| compound | symmetry | system | observed | theory | remark | result |
|---|---|---|---|---|---|---|
| titanium tungsten silicide (Ti2WSi2) | P4/mbm | - | - | DFT-PBEsol | - | formation energy per atom -0.7 eV atom⁻¹ |
| bismuth zinc oxide (Bi4ZnO9) | P2/c | - | - | DFT-HSE06 | - | theoretical E_g^dir 2.60 eV; theoretical E_g^SOC 2.56 eV; density 8.63 g/cc; decomposition energy (negative if stable) 86 meV/atom |
| Ti-Sn compound TiSn2 | Fddd | (001)-oriented surface | - | DFT-r2SCAN | - | surface energy per unit area 0.9 J/m2 |
| strontium zinc phosphide (SrZn2P2) | P-3m1 | - | smallest direct gap 1.89 eV (powder, diffuse reflectance) | DFT-HSE06 | - | theoretical E_g^dir 1.79 eV |
| vanadium sulfide (VS3) | P2_1/m | - | - | r2SCAN+rVV10 | - | largest local moment 1.07 Bohr magnetons; spontaneous magnetization 0.00 T; energy by which FM order is favored over the best competing order -36 meV per magnetic atom |
| AsHgInSe | R3m | (11-20)-oriented surface | - | r2SCAN+rVV10 | - | surface energy per unit area 0.5 J/m2 |
| nickel manganese oxide (Ni18MnO20) | I4/mmm | O self-interstitial (O_i) | - | r2SCAN+U | - | binding energy for single-O insertion -1.88 eV; ΔV_rel(O_i) 10.3 Å^3; change in total magnetization of the cell upon insertion of one O atom 0.00 Bohr magnetons; magnitude of the volume change on inserting one O atom 10.34 Å^3 |
| La-Ni-Ga compound La2NiGa10 | I4/mmm | - | - | r2SCAN+rVV10 | - | elongation of the crystal's equilibrium form 1.05; equilibrium morphology flatness 1; area fraction of the dominant facet family in the Wulff shape 37 %; weighted surface energy γ̄ (Wulff shape) 1.105 J/m2; 5 nm particle formation energy -0.393 eV atom⁻¹; sphericity of the equilibrium crystal shape 0.95 |
| Ho2TeS2 | Immm | - | - | DFT-r2SCAN | 4f moments left out | net magnetization 0.0 μB per atom |
| strontium zinc molybdenum oxide (Sr2ZnMoO6) | I4/m | - | - | DFT-HSE06 | - | theoretical E_g^dir 3.82 eV |
| magnesium titanium nitride (MgTiN2) | R32 | - | - | DFT-r2SCAN | - | shear modulus 154 GPa; E 368 GPa |
| Ti-Ta-Pt compound Ti2TaPt5 | Ibam | - | - | RPBE | - | E_ads(H) from RPBE -0.50 eV; energy of adsorption of OH (GGA-RPBE) -1.551 eV; energy of adsorption of H minus that of OH using the Hammer–Hansen–Nørskov revised PBE (RPBE) functional 1.05 eV |